First-principles data

r²SCAN run on VBiBa2N4 [No. 99], at 16 GPa finished: mean atomic volume = 15.8 Å³ per atom
GGA-PBEsol run on Co6TiGe6 [No. 191], -0.75% uniaxial strain along [0001] finished: mean atomic volume = 12.4 Å³ per atom
PET-MAD-S 1.6+D3(BJ) (machine-learned potential) run on C5H8Te3 [C2/c] finished: mean atomic volume = 15.8 Å³ per atom
HSE run on Ru2Ni3Al3Si2 [Amm2] finished: mean atomic volume = 11.9 Å³ per atom
HSE run on PbO2 [Fm-3m] finished: mean atomic volume = 12.2 Å³ per atom [observed: PbO2 (P42/mnm): volume 13.88 Å³/atom (diffraction)]
MACE-MPA-0 (machine-learned potential) run on Ir7Ni [No. 139] finished: mean atomic volume = 14.1 Å³ per atom
GGA-PBEsol run on CoFe3Hf4 [No. 47] finished: mean atomic volume = 14.8 Å³ per atom
r²SCAN run on CaTlInPbI6 [R3] finished: mean atomic volume = 45.3 Å³ per atom
r²SCAN run on RuPd2NiSi4 [Pm], +0.5% uniaxial strain along [010] finished: mean atomic volume = 13.7 Å³ per atom
DFT-LDA run on Rb4HfS4 [I-42m], at 1 GPa finished: mean atomic volume = 35.1 Å³ per atom
GGA-PBEsol run on GaAuU [No. 194] finished: mean atomic volume = 18.7 Å³ per atom
HSE06+D3 run on C2P2O6S2 [C2/c], at 6 GPa finished: mean atomic volume = 12.5 Å³ per atom